DFT results

GaAl3PAs3 (R3m) (+2% biaxial strain in the (0001) plane) was studied in GGA-PBE, where its relative change in the (0001) interplanar spacing equals -0.911 %. HfPtSSe3 (P3m1) was studied in rev-vdW-DF2, where its calculated min. direct gap equals 1.009 eV. rutile chromium dioxide was studied in TPSS, where its near-Fermi-level density of states (DOS, window half-width ≈ 0.2 eV) equals 0.189 states/eV per atom, its spin polarisation of the electronic states near the Fermi level equals 100 % and its maximum atom-resolved spin moment equals 1.821 Bohr magnetons. Mn4SSeTe2 (R3m) was studied in MACE-MPA-0 (machine-learned potential), where its atomic volume equals 28.7 Å^3/atom. scheelite-type hafnium germanate (+3% biaxial strain in the (001) plane, other dimensions held) was studied in GGA-PBEsol, where its mean nearest-neighbor separation equals 1.871 Å, its distance from germanium to the closest atom in its first coordination shell equals 1.811 Å and its longest Ge bond length in the first coordination shell equals 1.811 Å. Within GW (G0W0 from PBE), MoW3S2Se6 (Pm) is found to have a calculated Eg of 1.15 eV. Within GGA-PBEsol, AlGa2In2As5 (R3m) (+1% uniaxial strain along [11-20]) is found to have a calculated Eg of 0.00 eV. Within HSE06@PBE, AlIn3O6 (R3) (-2.4% uniaxial strain along [0001], other dimensions held) is found to have a calculated min. direct gap of 3.357 eV. CoNiSi4 (R-3m) (-1% biaxial strain in the (10-10) plane) was studied in GGA-PBEsol, where its atomic volume equals 12.5 Å^3/atom. In the lab, unstrained SiO2 (P3121) shows a volume of 12.62 Å³/atom (diffraction). Within GGA-PBEsol, silica (Ima2) (-0.8% biaxial strain in the (001) plane) is found to have an atomic volume of 17.9 Å^3/atom. SnSi2Ge3 (P3m1) (-0.5% biaxial strain in the (0001) plane) was studied in r²SCAN+rVV10, where its calculated min. direct gap equals 0.202 eV. Within PET-OMat-S (machine-learned potential), Mn2CoPdNi12 (I4/mmm) is found to have a C44 of 122.7 GPa. Within HSE, a sheet of TiSnS2Se2 (on the lattice of HfSnS2Se2) is found to have a calculated Eg of 0.00 eV. MoNbN2 (P-3m1) was studied in PET-OMat-S (machine-learned potential), where its atomic volume equals 10.6 Å^3/atom. Co12NbTi3 (Cmmm) (at 2.5 GPa) was studied in vdW-DF-C09, where its near-Fermi-level density of states (DOS, window half-width ≈ 0.4 eV) equals 1.239 states/eV per atom. Within PET-MAD-S 1.6 (machine-learned potential), monoclinic cobalt monogermanide (+4.5% biaxial strain in the (001) plane) is found to have an energy relative to the unstrained structure of 42.29 meV atom⁻¹ and an average of the two in-plane principal stresses (tension taken as positive) of 10.64 GPa. Experiment gives unstrained AlSb (F-43m) a shear modulus of 33 GPa (polycrystal, 298 K), a C11 of 87.7 GPa (single crystal, 300 K) and a C44 of 40.76 GPa. Experiment gives unstrained AlSb (cubic ZnS structure, F-43m) a C12 of 44.3 GPa. Experiment gives unstrained AlSb (zincblende, F-43m) a Young's modulus of 79.4 GPa (isotropic polycrystal average). Within GGA-PBEsol, aluminum antimonide (F-43m) (on the lattice of GaSb) is found to have a modulus of rigidity (Hill average) of 28.72 GPa, a polycrystalline Young's modulus (Hill) of 74.44 GPa, a C11 of 86.88 GPa, a C12 of 47.65 GPa and a C44 of 37.10 GPa. NiCo3Si4 (P21) was studied in DFT-LDA (remark: doubtful: the average over energy may be far from the value at the Fermi level itself, and can even change the other way), where its near-Fermi-level density of states (DOS, window half-width ≈ 0.4 eV) equals 0.366 states/eV per atom. Within GGA-PBE, Sn8AuPd (C222) (+1.5% biaxial strain in the (001) plane) is found to have a length of lattice vector a of 6.675 Å, a lattice constant b of 11.87 Å, a length of lattice vector c of 6.523 Å, a ρ of 8.050 g/cm³, a mean nearest-neighbor separation of 2.847 Å and a distance from gold to the closest atom in its first coordination shell of 2.913 Å. Ni12Fe3Mn (P4/mmm) (+1.6% biaxial strain in the (001) plane) was studied in MEAM (force field), where its atomic volume equals 11.4 Å^3/atom. Within rigid-ion Morse (force field), strontium zirconate (Imma) (-1.6% biaxial strain in the (001) plane) is found to have an energy relative to the unstrained structure of 6.804 meV atom⁻¹ and an average of the two in-plane principal stresses (tension taken as positive) of -4.939 GPa. MoWNb2O8 (C2/m) (+2.4% biaxial strain in the (100) plane) was studied in HSE, where its calculated Eg equals 0.00 eV. HgCd4Te5 (P3m1) was studied in PET-MAD-S 1.6 (machine-learned potential), where its modulus of rigidity (Hill average) equals 13.43 GPa, its polycrystalline Young's modulus (Hill) equals 36.08 GPa, its C11 equals 57.60 GPa, its C12 equals 31.27 GPa, its C13 equals 25.08 GPa and its C33 equals 66.47 GPa. When VS4 (C2/c) is measured, the volume is 20.99 Å³/atom (diffraction). patronite VS4 (C2/c) was studied in DFT-LDA, where its atomic volume equals 18.9 Å^3/atom. GeBiSbS4 (R3m) was studied in rev-vdW-DF2, where its direction-averaged hole mass mh (harmonic mean) equals 0.407 m_e. tungsten trisulfide (P4/ncc) (at 6 GPa) was studied in GGA-PBEsol, where its length of lattice vector a equals 5.864 Å, its length of lattice vector c equals 9.251 Å, its ρ equals 5.848 g/cm³, its mean nearest-neighbor separation equals 2.168 Å, its distance from sulfur to the closest atom in its first coordination shell equals 2.167 Å and its longest S bond length in the first coordination shell equals 2.317 Å. Within LAK, GaIn4P5 (Imm2) is found to have an average electron effective mass of 0.12 m_e. AlScLa2O6 (R-3) was studied in PBE0, where its calculated min. direct gap equals 6.907 eV. Within rVV10, VFeS2Se2 (P-6m2) (on the lattice of FeTaS2Se2) is found to have a calculated Eg of 0.00 eV. Within GGA-PBE, GdNaO2 (I41/amd) (+2% biaxial strain in the (001) plane) is found to have a calculated Eg of 3.07 eV. Within PET-MAD-S 1.6 (machine-learned potential), SnAl3Mg10 (Cm) is found to have an atomic volume of 21.6 Å^3/atom. Within LAK, NbV2N3 (P-6) is found to have an atomic volume of 10.4 Å^3/atom.